DFT results

[LDA] tetragonal InGaTe5 (I-4): S-wave velocity of the polycrystalline material = 1.738 km/s, Debye temperature from elastic constants = 183.0 K
[PBEsol] tetragonal Sb2Te3 (I41md): density of states within about 0.2 eV of the Fermi energy = 0.205 states/eV per atom
[HSE06] hexagonal ZrVB4 (P6/mmm), same cell size and shape as TaVB4: density of states within about 0.2 eV of the Fermi energy = 0.229 states/eV per atom
[PET-OMat-S (machine-learned potential)] monoclinic RbVOBr2Cl2 (C2) (remark: doubtful: it relaxed to a cell whose proportions differ from the given one's by over 8%): volume per atom = 33.4 Å3/atom
[HSE06] cubic Ti3GaC (Pm-3m): volume per atom = 14.1 Å3/atom
[PBEsol+D3] cubic CaAlLaGa (F-43m) (remark: without LO-TO splitting): top zone-centre optical mode = 221 cm-1
[PBEsol] trigonal KLiBe2Sb2 (P-3m1) (remark: without LO-TO splitting): top zone-centre optical mode = 469 cm-1
[LDA] cubic KTaO3 (Pm-3m), applied [001]–[110] shear of +5.4%: theoretical band gap = 1.94 eV; vs experiment: KTaO3 (Pm-3m): band gap 3.6 eV (n-type)
[PBEsol] HfMoWO8 (P3m1) (remark: doubtful: it includes the strain energy of another functional's geometry): enthalpy of mixing ΔH_mix from the P-3m1 end members HfW2O8 and HfMo2O8 = 0.026 meV per atom
[HSE06] tetragonal Li3BiS4 (I-42m): Debye temperature from elastic constants = 239.9 K
[HSE12] HgCN2 (P21/c): theoretical band gap = 3.37 eV
[PET-OMat-S (machine-learned potential)] tetragonal TaNb2Mo5 (I4/mmm) (remark: without LO-TO splitting): top zone-centre optical mode = 248 cm-1
[r2SCAN] Ti3Fe2Ga (P4/mmm): lowest zone-centre optic mode frequency (negative when imaginary) = 100.9 cm-1
[N12] rhombohedral Mg3Hg2Te5 (R3m): theoretical band gap = 0.47 eV
[M08-HX] scheelite CaWO4: theoretical band gap = 8.85 eV
[PBEsol] LaAuAs (P63/mmc), on the lattice of LaPdAs (remark: without LO-TO splitting): top zone-centre optical mode = 212 cm-1
[LDA] rhombohedral Pb4CdS5 (R-3m): volume per atom = 23.5 Å3/atom
[LDA] MgAl2O4 spinel (Fd-3m): volume per atom = 9.3 Å3/atom; vs experiment: volume 9.87 Å³/atom (diffraction)
[SevenNet-l3i5 (machine-learned potential)] TaNb2Rh3 (P4/mmm): lowest zone-centre optic mode frequency (negative when imaginary) = 51.07 cm-1
[HSE06] LiS (P-1): theoretical minimum direct band gap = 2.967 eV
[rev-vdW-DF2] monoclinic CuAgBr2Cl2 (C2) (remark: not the ground state; doubtful: it includes the strain energy of another functional's geometry): enthalpy of mixing ΔH_mix from the P2/m end members AgBrCl and CuBrCl = 2.139 meV per atom
[TM] tetragonal Mg2Os2P (P4/mbm): density of states within about 0.2 eV of the Fermi energy = 0.260 states/eV per atom
[HSE06] Sn4S7Se (R3m), at 1.5 GPa: theoretical band gap = 1.76 eV
[LC-ωPBE] orthorhombic Mg3ZnO4 (Pmm2), at a pressure of 4 GPa: theoretical minimum direct band gap = 10.11 eV